InN (space group F-43m), (110) surface, 7.1 Å film by LDA -> conduction band minimum below the vacuum level 4.82 eV [measured: InN (P63mc): electron affinity 5.8 eV]
MnTiS2Br2 (space group Pmm2) by rev-vdW-DF2 -> atomic volume 21.9 Å³ per atom
TiSn2Se6 (space group R-3), neutral Li_i, supercell size: 36 atoms, reference: pure elements by r²SCAN+rVV10 (remark: doubtful: it includes the strain energy of another functional's geometry) -> defect formation enthalpy ΔH_f -2.26 eV
ThGeTe (space group I4/mmm) by TPSS (remark: doubtful: it includes the strain energy of another functional's geometry) -> formation energy per atom -1.08 eV atom⁻¹
molybdenum tetraboride (MoB4) (space group Immm) by LDA (remark: doubtful: it includes the strain energy of another functional's geometry) -> formation energy per atom -0.21 eV atom⁻¹
magnesium stannide (Mg2Sn) (space group P-62m), (10-10) facet, 19.4-Å-thick slab by LDA -> surface energy per unit area 0.64 J m-2
stishovite (silicon dioxide) (space group P4_2/mnm), (1 0 0) facet, 4.2-Å-thick slab by HSE06@PBE -> conduction band minimum below the vacuum level 3.75 eV [measured: SiO2 (amorphous): electron affinity 0.9 eV (300 K, approximate)]
ordered Cd0.5Zn0.5Te (space group P3m1) by PBE -> unit cell dimension a 4.496 angstrom, cell parameter along the c axis 7.435 angstrom
NaGa4 (space group I4/mmm) by PBEsol (remark: doubtful) -> cell parameter along the c axis 11.21 angstrom [measured: a = 4.23, c = 11.272 Å (diffraction)]
ThSc3As4 (space group Pm-3m), neutral v_Sc, supercell size: 32 atoms by r2SCAN -> mean radial displacement of the defect's first coordination shell (positive outward) 0.104 angstrom, maximum host-atom displacement 0.123 angstrom
Mg2SnGeO6 (space group Cm) by rigid-ion Morse (force field) (remark: doubtful: the cell and its end members may not have kept one structure) -> E_mix (ref. MgGeO3 and MgSnO3, both Cm) -30.00 meV per atom
MoSeTe (space group Cm) by vdW-DF (remark: doubtful) -> conduction-band effective mass 0.59 m₀